DFT results

Formula	Symmetry	Case	Method	Result	observed
YAs<sub>2</sub>P<sub>3</sub>	P2<sub>1</sub>/m, #11	-	r2SCAN meta-GGA	computed E<sub>g</sub> 0.20 eV	-
CdSbS2Br	C2/m	-	HSE06+D3	enthalpy of formation -0.61 eV atom⁻¹	-
IrPS	P2<sub>1</sub>3, #198	-	a calculation of effective masses (r²SCAN on HSE06's structure, without spin-orbit coupling)	⟨m<sub>h</sub>*⟩ (r²SCAN) 0.62 m₀; electron DOS mass 0.55 m₀; lightest principal electron mass 0.57 m₀; electron effective mass in the heaviest direction 0.57 m₀; CB to CB+1 separation ΔE at the CBM k-point 1.03 eV; DOS effective mass m<sub>d</sub>* for holes 3.20 m₀	-
monoclinic NaGeBrF₂	No. 11	-	r2SCAN meta-GGA	volume per atom 22.4 Å³/atom	-
SnP2S6	R3	-	HSE06 hybrid DFT	computed lowest direct bandgap 2.36 eV	-
Ca2MgAsN	Ima2	-	r²SCAN, for one domain at 0 K	absolute c-axis piezoelectric strain coefficient d<sub>33</sub> 11.5 pC/N	-
CF<sub>5</sub>Cl	Pm, #6	-	HSE06 hybrid DFT	computed lowest direct bandgap 4.55 eV	-
La<sub>4</sub>BiO<sub>9</sub>S<sub>3</sub>H	Cc, #9	-	r2SCAN meta-GGA	enthalpy of formation -2.60 eV atom⁻¹	-
Nb2O5	C2	-	HSE06 hybrid DFT	computed lowest direct bandgap 3.09 eV	Nb2O5 (orthorhombic T-phase, Pbam): band gap = 3.42 eV (powder, UV-vis spectroscopy)
ZrHgAs<sub>2</sub>O<sub>8</sub>	I-4, #82	temperature: 300	Boltzmann equation in PET-MAD (on a structure that the potential relaxed and DFT didn't)	phonon mean free path at which the normalized cumulative κ<sub>L</sub> reaches 0.5 (BTE with an MLFF, T = 300 K) 19.3 nm	-
MoRbCsSe<sub>4</sub>	Pnma, #62	-	DD-r²SCANH with spin-orbit coupling	excess of the smallest direct bandgap over the fundamental bandgap at the DD-r2SCANH level 0.00 eV	-
Te<sub>3</sub>SeO<sub>8</sub>	P2<sub>1</sub>, #4	-	r²SCAN+rVV10	enthalpy of formation -1.03 eV atom⁻¹	-
Tl4Ta2Se11	P-1	-	HSE06 hybrid DFT	computed E<sub>g</sub> 1.63 eV	-
Bi<sub>2</sub>Po<sub>2</sub>Te	R-3m, #166	-	r²SCAN with spin-orbit coupling	E<sub>g</sub> (r2SCAN+SOC) 0.00 eV	-
L10 GaTi	-	-	r2SCAN meta-GGA	r2SCAN resistivity of a square wire of width 8 nm at 300 K 18.3 μΩ-cm	-
ScBO<sub>3</sub>	C2/c, #15	-	r2SCAN meta-GGA	volume per atom 9.5 Å³/atom	ScBO3 (R-3c): volume = 9.93 Å³/atom (diffraction)
GaRuTcW	F-43m, #216	-	DFT (PBEsol)	electrical resistivity at 300 K 20.8 μΩ-cm	-
ZnBaGe	P6<sub>3</sub>/mmc, #194	-	PBEsol, Reuss's bound at 300 K	B<sub>R</sub> (300 K, PBEsol) 43 GPa	-
CuThLiP<sub>2</sub>	P-3m1, #164	-	r2SCAN meta-GGA	magnetization M 0.00 μB per atom	-
AgLi<sub>2</sub>NaSe<sub>2</sub>	Ibam, #72	-	HSE06 hybrid DFT	magnetization M 0.00 μB per atom	-
La2TeF4	R-3m	-	r2SCAN meta-GGA	static dielectric constant κ 16.0	-
Cu<sub>2</sub>LiS<sub>2</sub>	I4/mmm, #139	-	r2SCAN meta-GGA	magnetization M 0.00 μB per atom	-
WNbO<sub>2</sub>Cl<sub>4</sub>	Cm, #8	-	r²SCAN+rVV10	volume per atom 19.4 Å³/atom	-
LuLaSe<sub>3</sub>	Cmcm, #63	-	r²SCAN+rVV10	enthalpy of formation -2.25 eV atom⁻¹	-